Calculated properties

When the (110) surface plane of roquesite (copper indium sulfide) (thickness t = 3.9 Å) is calculated with PBE+D4, the CBM depth below vacuum is 4.0 eV. Experimentally, CuInS2 (chalcopyrite, I-42d) has an electron affinity of 4.04 eV.

When a (100)-oriented slab of SrZnPF (thickness ~8 Å, Cd replacing the outermost Zn atoms) is calculated with DFT (PBE), the avg. NN distance rNN is 2.430 Å, the z_max − z_min of the atomic positions is 6.339 Å and the dNN between a substituted site and the rest of the film is 2.471 Å.

We ran MACE-MPA-0 (machine-learned potential) on Cs4Si2As3P [Cm] and found that its polycrystalline transverse sound velocity is 1.449 km s⁻¹ and its Debye temperature ΘD from the average sound velocity is 148.0 K.

We ran rVV10 on a two-dimensional structure of thorium tritelluride (ThTe3) [P2_1/m, #11] (1L) and found that its CBM depth below vacuum is 5.0 eV.

When the (001) surface plane of θ-aluminum oxide [C2/m, #12] (thickness t = 5.5 Å) is calculated with DFT (PBE), the CBM depth below vacuum is 3.5 eV. Experimentally, Al2O3 (phase not stated) has an electron affinity of 1.92 eV.

When chromium phosphide (CrP) [P6_3/mmc, #194] is calculated with DFT (PBE) (remark: doubtful: it includes the strain energy of another functional's geometry), the ΔHf is -0.5 eV atom⁻¹. In experiments on CrP (Pnma), the formation enthalpy is -124 kJ/mol, or -0.643 eV per atom (give or take 0.044, at 298 K, by chemical transport).

We ran DFT (PBEsol) on Zn at the B position (next to 3 N) in orthorhombic B4N3As [Pmm2, orthorhombic] (1 in 16) and found that its electronic density of states near the Fermi level (within about 0.4 eV) is 0.036 states/eV per atom.

We ran DFT (PBEsol) on HfTi3N4 [C2/m] and found that its cell length a is 10.03 Å, its b-axis length is 3.035 Å, its unit-cell parameter c is 5.270 Å, its ρ is 7.946 g/cm^3, its avg. NN distance rNN is 2.100 Å and its lattice parameter β (conventional cell) is 99.92 °.

We ran TPSS on Pb substituting for Al (next to 2 Ag and 10 Al) in AgAl6 [C2/m] (16.7% Pb) and found that its electronic density of states near the Fermi level (within about 0.4 eV) is 0.393 states/eV per atom.

When the Te_S defect in 1T-vanadium disulfide (sublattice concentration 1/18) is calculated with PBE+D3(BJ), the electronic density of states near the Fermi level (within about 0.4 eV) is 0.612 states/eV per atom.

When a two-dimensional structure of GST124 (GeSb2Te4) [R3m, #160] (1L) is calculated with rVV10, the cleaving energy is 0.5 J/m^2.

We ran PW91 on α-tungsten(VI) oxide [P4/nmm, #129] and found that its calculated band gap is 0.6 eV. As measured, WO3 (P21/c) has a band gap of 2.75 eV (crystalline).

We ran DFT (PBE) on K4AgAuBi2 [C2/m] and found that its ΔHf is -0.4 eV atom⁻¹.

When the (100) surface of MnFeGe2 [P21] (13.9 Å film) is calculated with DFT (PBE), the electronic density of states near the Fermi level (within about 0.2 eV) is 0.693 states/eV per atom, the DOS spin polarization near EF is -42.56 % and the maximum spin magnetic moment on a single atom is 2.976 Bohr magnetons.

We ran DFT (r2SCAN) on the (010) surface plane of tungsten molybdenum carbide WMo2C3 [Cm, #8] (thickness t = 4.3 Å) and found that its surface energy per unit area is 3.7 J/m^2.

We ran PET-OMat-S (machine-learned potential) on Co2NiCu intermetallic [C2/m, #12] and found that its cell volume per atom is 11 Å3/atom.

We ran WC on the (0001) surface of hexagonal WSi2 [P6222] (11.0 Å film) and found that its vacuum work function is 4.4 eV. In the lab, WSi2 (I4/mmm) shows a work function of 4.7 eV (300 K).

We ran PET-OMat-S+D3(BJ) (machine-learned potential) on the neutral V_Bi defect (site 3 of 3) in Bi3SbTe6 [Cm, #8] (pure-element reservoirs, 30-atom supercell) and found that its defect formation enthalpy ΔHf is 2.0 eV.

We ran MACE-MPA-0 (machine-learned potential) on S substituting for C in Ta4CN [P-3m1] (1 in 4) and found that its substitutional energy is 1.0 eV.

When the neutral V_P defect in a sheet of boron phosphide (BP) (32-atom simulation cell, P-rich chemical potentials) is calculated with DFT (PBE), the defect formation enthalpy ΔHf is 6.6 eV.

We ran rSCAN on the (110) surface plane of cubic gallium phosphide (thickness t = 5.8 Å) and found that its IP is 5.7 eV. When it is measured, the ionisation energy is 5.98 eV (single crystal, (110) face, 1x1 surface).

When YHfNi4 intermetallic [F-43m, #216] is calculated with DFT (PBE), the ΔHf is -0.4 eV atom⁻¹.

We ran DFT (r2SCAN) on a two-dimensional structure of WMoS3Te (remark: doubtful) and found that its CBM depth below vacuum is 4.4 eV.

We ran WC on the zirconium cobalt silicide ZrCo6Si6 [P6/mmm, #191] (remark: doubtful: the average over energy may be far from the value at the Fermi level itself, and can even change the other way) and found that its electronic density of states near the Fermi level (within about 0.4 eV) is 0.638 states/eV per atom.